{"compound": "Cu2Ni3Co2", "space_group": "I4mm", "method": "EAM (force field)", "elastic stiffness constant C44 [GPa]": 101.7, "ν_VRH": 0.301, "speed of sound (longitudinal, polycrystalline) [km s⁻¹]": 5.249, "vt (polycrystal) [km s⁻¹]": 2.801, "elastic-constant Debye temperature TD [K]": 415.9}
{"compound": "K3LaBr6", "space_group": "R-3", "system": "Na substituting for K (site 1 of 2), 1 in 12", "method": "DFT-HSE06", "remark": "doubtful: it includes the strain energy of another functional's geometry", "substitutional energy [eV]": 0.6}
{"compound": "ordered BeGeP0.5Sb0.5As", "space_group": "C2", "method": "DFT-PBEsol", "remark": "doubtful: the gap is so narrow that the bands may be inverted", "electron effective mass m* [mₑ]": 0.30}
{"compound": "ordered TiPtGe0.25Si0.75", "space_group": "I-42m", "system": "Si-site Pb (Pb_Si) (site 2 of 2), substitution level 1/6", "method": "LAK", "computed largest gap near EF [eV]": 1.121, "computed energy separation between the highest filled and lowest empty states [eV]": 1.121}
{"compound": "Sn3HfS7Te", "space_group": "P3m1", "method": "optB86b-vdW", "electronic density of states near the Fermi level (within about 0.4 eV) [states/eV per atom]": 0.166}
{"compound": "AlPt8", "space_group": "I4/mmm", "method": "SG4", "remark": "doubtful: it includes the strain energy of another functional's geometry", "enthalpy of formation [eV/atom]": -0.3}
{"compound": "AuNi3O", "space_group": "Pm-3m", "system": "Au-site Fe (Fe_Au), substitution level 1/7", "method": "DFT-r2SCAN", "lattice parameter along the a axis [Å]": 3.829, "average of the 12 shortest interatomic distances from the doping site [Å]": 2.636, "relative change in mean atomic volume [%]": -0.197}
{"compound": "Ag5Pt4", "space_group": "I4/mmm", "system": "neutral antisite Pt on the Ag sublattice (Pt_Ag) (next to 6 Ag and 6 Pt), calculated in a cell of 27 atoms", "method": "DFT-HSE06", "electronic density of states near the Fermi level (within about 0.4 eV) [states/eV per atom]": 0.466}
{"compound": "ordered Hf0.25Zr0.5Ti0.25Si2", "space_group": "Amm2", "system": "Zr-site Ta (Ta_Zr), with 25% tantalum", "method": "DFT-HSE06", "electronic density of states near the Fermi level (within about 0.4 eV) [states/eV per atom]": 0.264}
{"compound": "PdNiCu2", "space_group": "R-3m", "method": "AM05", "computed VBM–CBM gap [eV]": 0.0}
{"compound": "ordered K0.5Rb0.5UO3", "space_group": "Fm-3m", "method": "mTASK", "largest on-site spin moment [Bohr magnetons]": 1.155}
{"compound": "(110) Bi3AgO4Br2 surface", "space_group": "Amm2", "system": "7.8 Å thick layer", "method": "vdW-DF3-opt1", "ionization energy [eV]": 5.3}
{"compound": "CoPd2", "space_group": "Immm", "method": "EAM (force field)", "minimum optical phonon frequency ω_min at the Γ point (imaginary modes negative) [1/cm]": 124.2}
{"compound": "PtCaAs", "space_group": "P-6m2", "system": "neutral antisite Pt on the As sublattice (Pt_As) (site 2 of 2), relative to the pure elements, supercell of 36 atoms", "method": "r2SCAN+SOC", "remark": "doubtful: it includes the strain energy of another functional's geometry", "formation energy [eV]": 1.8}
{"compound": "cubic Hf3N4", "space_group": "I-43d", "system": "Lu substituting for Hf, 1 in 24", "method": "optB86b-vdW", "computed largest gap near EF [eV]": 1.066, "computed energy separation between the highest filled and lowest empty states [eV]": 0.000, "measured": "undoped Hf3N4 (I-43d): band gap = 1.8 eV (at an unstated temperature, by x-ray absorption and emission)"}
{"compound": "Ru4Hf3Ge", "space_group": "Pmmm", "method": "optB88-vdW", "electronic density of states near the Fermi level (within about 0.4 eV) [states/eV per atom]": 0.325}
{"compound": "Sr4Ni4Sn2Si3Ge3", "space_group": "Cm", "method": "DFT-r2SCAN", "average distance between Si and its 3 nearest neighbours [Å]": 2.425, "average distance between Ge and its 3 nearest neighbours [Å]": 2.482}
{"compound": "Pd14MgSb", "space_group": "P4/mmm", "system": "Pd-site Cd (Cd_Pd) (site 1 of 5), substitution level 1/28", "method": "OFR2", "electronic density of states near the Fermi level (within about 0.4 eV) [states/eV per atom]": 1.060}
{"compound": "Sc2MgBr6", "space_group": "C2/m", "system": "two-dimensional crystal, thickness of 2 layers", "method": "r2SCAN+D3(BJ)", "mean nearest-neighbor separation [Å]": 2.671, "separation of the outermost nuclei along the surface normal [Å]": 9.940, "mean layer spacing [Å]": 6.413}
{"compound": "PtFeHf2Sb2", "space_group": "I-42d", "system": "neutral antisite Fe on the Sb sublattice (Fe_Sb), calculated in a cell of 24 atoms", "method": "DFT-r2SCAN", "remark": "doubtful", "net magnetic moment of the simulation cell (spin only) [Bohr magnetons]": 3.001, "largest on-site spin moment [Bohr magnetons]": 3.278}
{"compound": "NiCo3V2Si6", "space_group": "R3m", "system": "neutral antisite vanadium on the Si sublattice (site 6 of 6), relative to the pure elements, supercell of 36 atoms", "method": "DFT-PBEsol", "formation energy [eV]": 2.1}
{"compound": "YAl6", "space_group": "P4/nbm", "system": "neutral Y-on-Al antisite (5-fold site), 28-atom cell", "method": "GAM", "electronic density of states near the Fermi level (within about 0.4 eV) [states/eV per atom]": 0.402}
{"compound": "AlN", "space_group": "Fm-3m", "system": "Zn substituting for Al, 1 in 16", "method": "WC", "remark": "doubtful: it includes the strain energy of another functional's geometry", "substitutional energy [eV]": 4.3}
{"compound": "Ga2Mn2Ge", "space_group": "P-3m1", "system": "neutral Ge self-interstitial (Ge_i), calculated in a cell of 30 atoms", "method": "DFT-r2SCAN", "maximum host-atom displacement Δr_max [Å]": 2.377}